Computed values

| crystal | symmetry | method | remark | result | expt. |
|---|---|---|---|---|---|
| La5Sn3 | P6_3/mcm | DFT (r2SCAN) | - | average net Bader charge per La atom 1.19 e; average net Bader charge per Sn atom -1.97 e | - |
| C8H8Cl2N2 | P2_1/c | r2SCAN+rVV10 | - | electron effective mass 6.60 mₑ | - |
| Sc2CuSi | P2_1/m | DFT (r2SCAN) | - | average volume per atom 18.1 Å³/atom | - |
| 2H-CuFeO2 | - | r2SCAN+U | - | bulk elastic modulus 161 GPa | CuFeO2 (3-layer polytype, R-3m): bulk modulus = 156 GPa (powder, high-pressure XRD to 10 GPa) |
| Th(HPO3)2 | P-3m1 | r2SCAN+rVV10 | - | 3p orbital population per P atom (occupied states) 1.4; band center ε_3p − E_VBM of occupied P states -4.92 eV; 2p orbital population per O atom (occupied states) 4.9; band center ε_2p − E_VBM of occupied O states -2.33 eV | - |
| BaSrZnTe3 | Pnma | r2SCAN+rVV10 | - | average net Bader charge per Ba atom 1.41 e; average net Bader charge per Sr atom 1.49 e; average net Bader charge per Zn atom 0.54 e; average net Bader charge per Te atom -1.15 e | - |
| Ti2Nb4C3As3 | C2/c | DFT (r2SCAN) | - | average volume per atom 14.0 Å³/atom | - |
| SmNiSb2 | P4/nmm | DFT (r2SCAN) | - | 400–700 nm absorption cross section per volume of a sphere in water in the small-particle limit 18 μm²/μm³; 700–1350 nm absorption cross section per volume of a sphere in water in the small-particle limit 6.1 μm²/μm³ | - |
| MnIn2F6 | P-1 | r2SCAN+U | - | electron effective mass 0.93 mₑ | - |
| W6Mo | R-3 | DFT (r2SCAN) | metallic, and in good metals electrons carry most of the heat | Pugh's ductility index (B/G) 2.00; longitudinal wave velocity 5.40 km/s; transverse speed of sound 2.96 km/s; average elastic wave velocity v_m 3.30 km/s; Debye characteristic temperature 391 K; minimum lattice thermal conductivity κ_min 1.0 W/m-K | - |
| BaMg5 | P6/mmm | DFT (r2SCAN) | - | imaginary part of the interband dielectric function at 0.5 eV 51; imaginary part of the interband dielectric function at 0.75 eV 34; imaginary part of the interband dielectric function at 1 eV 32; imaginary part of the interband dielectric function at 1.25 eV 34; imaginary part of the interband dielectric function at 1.5 eV 33; imaginary part of the interband dielectric function at 2 eV 16 | - |
| CaPd3Si2 | Imma | DFT (r2SCAN) | - | mean Ca Bader volume 13.8 Å³; mean Pd Bader volume 19.7 Å³; mean Si Bader volume 13.7 Å³ | - |
| Fe3CuSb8 | P2/m | DFT (r2SCAN) | - | 5p orbital population per Sb atom (occupied states) 3.4; antimony 5p band centre (filled states only, Fermi level at zero) -3.28 eV | - |
| Ba3Au3Zn8 | C2/m | DFT (r2SCAN) | - | free-carrier plasma energy without interband screening 3.60 eV; unscreened plasma energy (minimum over polarisation directions) 2.24 eV; lowest plasmon energy ħω_pl 9.33 eV; localized surface plasmon resonance quality factor −ε_1/ε_2 at 633 nm 0.65; total solar absorptance of an opaque surface 34 %; T_lum (film thickness 10 nm) 31 % | - |
| Ba4Bi2O | I4mm | r2SCAN+rVV10 | - | bulk elastic modulus 34 GPa | - |
| Ti4Co3Rh | R-3m | DFT (r2SCAN) | - | reflectivity for light of wavelength 450 nm 53 %; reflectivity for light of wavelength 550 nm 50 %; reflectivity for light of wavelength 633 nm 48 %; reflectivity for light of wavelength 650 nm 48 % | - |
| CsCdAsS3 | P2_1/c | r2SCAN+rVV10 | - | electron DOS effective mass 4.4 mₑ; conduction band effective density of states N_c at 300 K 2.3e+20 cm⁻³; spacing of the two lowest CBs 0.00 eV; effective mass of holes 4.8 mₑ; m_dh* 5.9 mₑ; valence band effective density of states N_v at 300 K 3.6e+20 cm⁻³ | - |
| CaInTaO5 | C2/c | DFT (r2SCAN) | - | average net Bader charge per Ca atom 1.62 e; average net Bader charge per In atom 1.91 e; average net Bader charge per Ta atom 3.07 e; average net Bader charge per O atom -1.32 e | - |
| orthorhombic Cr7C3 | - | DFT (r2SCAN) | - | 3d orbital population per Cr atom (occupied states) 5.1; chromium 3d band centre (filled states only, Fermi level at zero) -2.58 eV; 2p orbital population per C atom (occupied states) 3.3; carbon 2p band centre (filled states only, Fermi level at zero) -5.21 eV | - |
| SrMg2TcN4 | Pmn21 | DFT (r2SCAN) | - | shortest Tc–N bond length 1.84 Å; shortest Mg–N bond length 2.08 Å; shortest Sr–N bond length 2.48 Å | - |
| CuAl5Te8 | F-43m | r2SCAN+rVV10 | - | enthalpy of formation -0.43 eV/atom | - |
| BaZnAl | Cmcm | r2SCAN+rVV10 | - | product of resistivity and electron mean free path along the least favourable axis 31.6 ×10⁻¹⁶ Ω m² | - |
| C9H9Br3N2O3 | P-1 | r2SCAN+rVV10 | - | stiffness matrix element C24 5.7 GPa; stiffness matrix element C25 1.7 GPa; stiffness matrix element C26 7.4 GPa; stiffness matrix element C34 -0.9 GPa; stiffness matrix element C35 -0.7 GPa; stiffness matrix element C36 -4.0 GPa | - |
| CsBrF6 | R-3 | DFT (r2SCAN) | - | electron effective mass 7.10 mₑ | - |